crystal  symmetry  system  functional  remark  result  measured
Sn₃Ge₃Si₄  R3m  -  PET-OMat-S (machine-learned potential)  -  enthalpy of formation 0.12 eV atom⁻¹  -
Y₂Ba₂O₅  Ima2  -  DFT (PBEsol)  -  θ_D^el 351.1 K  -
CuO2  Immm  -  r2SCAN meta-GGA  -  volume 9.9 Å³ per atom  CuO2 (Fmmm): volume = 18.93 Å³/atom (diffraction)
delafossite CuAlO2  R-3m  +1% uniaxial strain along [0001]  MS-PBEl  -  volume 10.2 Å³ per atom  unstrained CuAlO2 (R-3m): volume = 10.04 Å³/atom (diffraction)
Nb₄B₂SnSb  P6̄m2  -  SevenNet-l3i5 (machine-learned potential)  -  bulk elastic modulus 145 GPa  -
Zn₃HgMg₂Te₆  P3m1  -  r2SCAN meta-GGA  without LO-TO splitting  maximum zone-center phonon frequency (no LO-TO splitting) 286 1/cm  -
BiRh₂Zr₂Sb  P4̄m2  -  optB88-vdW  -  formation energy referenced to the F4̄3m phases of ZrRhSb and ZrRhBi 2.321 meV/atom  -
Cu₂MgCa₃  P4/mmm  (100) in-plane biaxial strain of +0.5%  LDA (VWN)  -  DOS near E_F (about ±0.2 eV) 0.844 states/eV per atom  -
Cu₄InEr  F4̄3m  -  DFT (PBEsol)  -  volume 15.0 Å³ per atom  -
D03 Fe₃Ge  -  ε_[111] = -2.4%, uniaxial  HSE06 hybrid DFT  -  volume 12.7 Å³ per atom  unstrained Fe3Ge (P63/mmc): volume = 12.21 Å³/atom (diffraction)
Ta₂NbGe₂Si₄  C222  -  DFT-LDA  -  calculated energy gap 0.00 eV  -
V₄TaZr  F4̄3m  -  DFT (PBEsol)  -  bulk elastic modulus 179 GPa  -
YRhC2  Amm2  -2% uniaxial strain along [010]  PET-MAD-S 1.6 (machine-learned potential)  -  lowest zone-center optical phonon frequency (negative if imaginary) 168.3 1/cm  -
Ba₂SeTe  R3̄m  -  PET-OMAD-S (machine-learned potential)  -  elastic tensor component C44 28.68 GPa; ν (Hill average) 0.257; speed of sound (longitudinal, polycrystalline) 3.391 km s⁻¹; speed of sound (shear waves, polycrystal) 1.939 km s⁻¹; θ_D^el 190.1 K  -
digallium pentatelluride  I4/m  uniaxially strained by +2.25% along [100], zero transverse strain  HSE12  -  calculated energy gap 1.86 eV  Ga2Te5 (I4/m): smallest direct gap = 1.36 eV (film, optical absorption corrected for scattering)
CrNb2CN2  Immm  +3% biaxial strain in the (010) plane  PET-OMat-S (machine-learned potential)  -  ω_max(Γ) of the simulation cell 658.8 1/cm; E(ε) − E(0) 24.04 meV/atom; half-trace of the in-plane stress tensor (compression negative) 10.49 GPa  -
Al2PAs  P21/m  -  DFT-LDA  -  enthalpy of formation -0.25 eV atom⁻¹  -
Cu₂V₂Ti₃Ta  Pmm2  -  BEEF-vdW  -  DOS near E_F (about ±0.4 eV) 1.094 states/eV per atom; formation energy referenced to the P42/mmc phases of Ti₂VCu and Ta₂VCu -13.44 meV/atom  -
Zr4GeSi  I422  -4.5% biaxial strain in the (100) plane, other dimensions held  DFT (PBEsol)  -  DOS near E_F (about ±0.2 eV) 0.464 states/eV per atom; E(ε) − E(0) 86.42 meV/atom; half-trace of the in-plane stress tensor (compression negative) -17.78 GPa  -
InIr₂Sr₂Si  P4mm  -  rev-vdW-DF2  -  DOS near E_F (about ±0.2 eV) 0.482 states/eV per atom  -
GaCdZnNaO₄  I4̄  -  r2SCAN meta-GGA  -  volume 13.3 Å³ per atom  -
Ga₂Cr₅Zr  P4̄m2  -  MACE-MPA-0 (machine-learned potential)  -  bulk elastic modulus 169 GPa  -
Z-phase TaCrN  P4/nmm  +0.75% biaxial strain in the (001) plane  HSE06 hybrid DFT  -  DOS near E_F (about ±0.2 eV) 0.278 states/eV per atom; E(ε) − E(0) 3.294 meV/atom; half-trace of the in-plane stress tensor (compression negative) 6.315 GPa  -
tetragonal zircon bismuth vanadium tetraoxide  -  -  DSH  -  calculated energy gap 4.55 eV  -